Li2ZrTeO6 (R3)
functional: HSE06 hybrid DFT
theoretical E<sub>g</sub> (direct): 5.21 eV
theoretical band-gap energy (incl. SOC): 4.87 eV
observed: band gap = 4.08 eV

mercury sulfide (P6<sub>3</sub>mc, no. 186)
functional: HSE06 hybrid DFT
theoretical E<sub>g</sub> (direct): 0.37 eV
observed: HgS (hexagonal, P3121): band gap = 2.0 eV (300 K)

Ba4PdO6 (R-3c)
functional: HSEsol
theoretical E<sub>g</sub> (direct): 2.99 eV
theoretical band-gap energy (incl. SOC): 2.97 eV
ρ<sub>calc</sub>: 6.78 g/cm3
decomposition energy ΔE<sub>d</sub> (compound minus competing phases): -12 meV/atom

calcium tellurate (Pbcn, no. 60)
functional: r²SCANh
theoretical E<sub>g</sub> (direct): 4.25 eV
theoretical band-gap energy (incl. SOC): 4.25 eV
ρ<sub>calc</sub>: 4.67 g/cm3
decomposition energy ΔE<sub>d</sub> (compound minus competing phases): -48 meV/atom

sodium orthosilicate (P-1, no. 2)
functional: HSE06 hybrid DFT
theoretical E<sub>g</sub> (direct): 5.13 eV

HfSe2S (P-1)
functional: rev-vdW-DF2
theoretical E<sub>g</sub> (direct): 0.43 eV

Ruddlesden-Popper strontium orthotitanate (I4/mmm, no. 139)
functional: HSE06 hybrid DFT
theoretical E<sub>g</sub> (direct): 3.76 eV
ρ<sub>calc</sub>: 5.05 g/cm3
decomposition energy ΔE<sub>d</sub> (compound minus competing phases): -11 meV/atom
observed: density = 4.7 g/cm³

Mg<sub>2</sub>O<sub>8</sub>Te<sub>3</sub> (C2/c, no. 15)
functional: HSE06 hybrid DFT
theoretical E<sub>g</sub> (direct): 4.89 eV
theoretical band-gap energy (incl. SOC): 4.76 eV

cubic double perovskite AlO<sub>6</sub>SbSr<sub>2</sub>
functional: HSE06 hybrid DFT
theoretical E<sub>g</sub> (direct): 4.23 eV

O<sub>7</sub>Si<sub>2</sub>V<sub>2</sub> (P-1, no. 2)
functional: HSE06 hybrid DFT
theoretical E<sub>g</sub> (direct): 3.25 eV

dysprosium fluorosulfide (P4/nmm, no. 129)
functional: HSE06 hybrid DFT
remark: 4f levels left out
theoretical E<sub>g</sub> (direct): 2.16 eV
theoretical band-gap energy (incl. SOC): 2.07 eV

Se<sub>5</sub>V (P-1, no. 2)
functional: r²SCAN+rVV10
theoretical E<sub>g</sub> (direct): 1.20 eV
theoretical band-gap energy (incl. SOC): 1.05 eV

Hg3BeTe4 (P-43m)
functional: HSE06 hybrid DFT
theoretical E<sub>g</sub> (direct): 0.85 eV

CaSnO3 (Pnma)
functional: HSE06 hybrid DFT
theoretical E<sub>g</sub> (direct): 4.28 eV

Bi<sub>2</sub>O<sub>12</sub>Sm<sub>2</sub>Ti<sub>3</sub> (I4/mmm, no. 139)
functional: HSE06 hybrid DFT
remark: 4f levels left out
theoretical E<sub>g</sub> (direct): 4.00 eV

kawazulite (Bi<sub>2</sub>SeTe<sub>2</sub>)
functional: HSE06 hybrid DFT
theoretical E<sub>g</sub> (direct): 0.56 eV
observed: band gap = 0.3 eV